Computed values

At the DFT-r2SCAN level, ordered Sr₀.₅Ca₀.₅Co₂As₂ in Cmmm shows a net magnetization of 0.30 μB per atom. At the r2SCAN+rVV10 level, As1 Rb2 Te2 in P1̄ shows a cell volume per atom of 42.7 Å³/atom. At the r2SCAN+rVV10 level, Y2PtTe2 in R-3m shows a density of 6.74 g/cc, an E_coh per atom of 5.14 eV per atom and a Fermi-level density of states of 0.096 per eV per atom. At the DFT-HSE06 level, Ag1 Se1 Tl1 in Pnma shows a calculated energy gap of 1.07 eV. According to DFT-PBE, Au3 Pb1 Rb3 Sb1 in R3m has a density of 6.66 g/cc, a decomposition energy (negative if stable) of 67 meV per atom, an E_coh per atom of 2.44 eV per atom and a Fermi-level density of states of 0.48 per eV per atom. At the DFT-r2SCAN level, Ge2 Sc3 Y1 in P4/nmm shows a ΔEf of -0.80 eV per atom. According to DFT-PBE, N1 Ti8 in P3̄m1 has a cell volume per atom of 15.8 Å³/atom. According to DFT-HSE06, Pd1 S1 Se1 in P2₁ has a calculated direct gap Eg^dir of 1.49 eV. Experimentally, Pd1 S1 Se1 (alloy, Pbca) has a band gap of 0.65 eV. According to PBE linear response, mean field, Ga6 Mn1 Sc2 in Fm3̄m (transition: Curie) has a linear-response mean-field estimate of the Curie point of 678 K. At the DFT-r2SCAN level, Ba3 Ce4 O9 in R3 shows a B0 of 88 GPa. According to a learned potential, harmonic, on a structure that the potential relaxed and DFT didn't, B3 H13 Mg2 in C2 has a MLIP-predicted lowest ω_opt(Γ) (< 0 if imaginary) of -21 cm-1, an ω_max(Γ) (MLIP, no LO-TO splitting) of 2502 cm-1, a phonon ω_min over cell-doubling q (ML potential, < 0 if imaginary) of -30 cm-1 and an upper limit of the phonon spectrum predicted by an ML potential of 2504 cm-1. According to r2SCAN+U, Fe1 O5 Sr4 in Pmmm has a calculated direct gap Eg^dir of 1.60 eV. At the r2SCAN+rVV10 level, cubic lithium bismuthide shows a net magnetization of 0.00 μB per atom. According to DFT-r2SCAN, B15 Ta4 in P6̄m2 has a cell volume per atom of 8.3 Å³/atom. According to DFT-r2SCAN, CeCd2F8 in I-42m has a density of 5.36 g/cc, a decomposition energy (negative if stable) of 18 meV per atom and an E_coh per atom of 4.35 eV per atom. At the r2SCAN+U+rVV10 level, Cl6 I3 Mo1 in R3̄ shows a largest local moment of 2.11 Bohr magnetons, a μ_0M_s of 0.00 T and an energy change from FM to the most stable non-FM ordering of -8.6 meV per magnetic atom. According to r2SCAN+U, Be3 Mn1 O5 in P31m has a largest local moment of 2.55 Bohr magnetons. According to DFT-r2SCAN, Pb3 Pd2 Y12 in I4/mmm has a largest local moment of 0.03 Bohr magnetons, a μ_0M_s of 0.02 T and a Fermi-level spin polarization magnitude of 11 %. At the DFT-PBE level, Nb5AlSn2 in I4/mcm shows a net magnetization of 0.00 μB per atom. At the r2SCAN+rVV10 level, Cl2 Cs2 F2 Zn1 in I4/mmm shows a density of 4.33 g/cc, a decomposition energy (negative if stable) of 98 meV per atom and an E_coh per atom of 3.47 eV per atom. According to DFT-r2SCAN, Co4 Nb1 V1 Zn2 in P4/mmm has a ΔEf of -0.16 eV per atom. According to DFT-r2SCAN, Be1 Ni2 Zn1 in Fm3̄m has a shear modulus G of 54 GPa and an E-modulus of 148 GPa. At the DFT-r2SCAN level, H1 Mn3 Ru1 in Cmcm shows a cell volume per atom of 11.4 Å³/atom. At the r2SCAN+rVV10 level, Nb3TeBr4Cl3 in P3m1 shows a net magnetization of 0.00 μB per atom. At the DFT-r2SCAN level, silver orthosilicate in I4̄m2 shows a ΔEf of -1.02 eV per atom. At the r2SCAN+rVV10 level, KLu2AuO4 in P-3m1 shows a net magnetization of 0.00 μB per atom. According to r2SCAN+U, Mn3O5 in P2/m has a ΔEf of -1.87 eV per atom. According to r2SCAN+U, Co2 Cs2 O5 in R32 has a cell volume per atom of 22.3 Å³/atom. At the DFT-PBE level, TiNiGa in P-62m shows a density of 6.98 g/cc, a decomposition energy (negative if stable) of -35 meV per atom, an E_coh per atom of 4.77 eV per atom and a Fermi-level density of states of 0.75 per eV per atom. According to DFT-r2SCAN, K2CdZnF6 in Fm-3m has a cell volume per atom of 14.9 Å³/atom. According to DFT-HSE06, Al1 Ge1 Li3 O5 in Cm has a calculated energy gap of 5.89 eV. At the r2SCAN+D4 level, Au1 I1 S2 in C2/m shows a calculated energy gap of 0.29 eV.